| compound | symmetry | system | method | remark | result | experiment |
|---|---|---|---|---|---|---|
| SrPtSi3 | I4mm | - | HSE | - | ΔE_f -0.69 eV per atom | - |
| CdI2-type SiS2 | - | - | HSE06+D3 | - | volume 18.3 Å^3/atom | SiS2 (I-42d): volume = 21.34 Å³/atom (diffraction) |
| Al4P2AsSb | R3m | +1.5% biaxial strain in the (0001) plane | HSE | - | calculated lowest direct band-gap energy E_dir 1.353 eV | - |
| CaMn2P2 | P-3m1 | - | GGA-PBEsol | - | net magnetization 0.66 Bohr magnetons per atom | - |
| YInSe2 | R-3m | - | HSE | - | calculated energy gap 1.27 eV | - |
| Al4BAs4Sb | R3m | - | SevenNet-0 (machine-learned potential) | - | lowest q = 0 optical phonon frequency ν_opt (minus sign if imaginary) 39.31 1/cm | - |
| ScAlN2 | P-4m2 | +1% biaxial strain in the (001) plane | r²SCAN | without LO-TO splitting | ω_max(Γ) 656 1/cm | - |
| LuCuO2 | P6_3/mmc | -1.5% biaxial strain in the (10-10) plane, other dimensions held | r2SCAN+D3(BJ)-ATM | - | E(ε) − E(0) 7.777 meV atom⁻¹; avg. in-plane stress (+ = tension) -5.978 GPa | - |
| Al4AsS3 | I4/mmm | +2.4% uniaxial strain along [001] | HSE | without LO-TO splitting | ω_max(Γ) 302 1/cm | - |
| Pb5HgS6 | P-3m1 | - | SevenNet-l3i5 (machine-learned potential) | - | lowest q = 0 optical phonon frequency ν_opt (minus sign if imaginary) 19.59 1/cm | - |
| Al2SeS | R3m | - | r2SCAN+rVV10 | - | electron band mass 0.49 m_0 | - |
| PtZn3 | P6_3/mmc | - | r²SCAN | - | ΔE_f -0.40 eV per atom | - |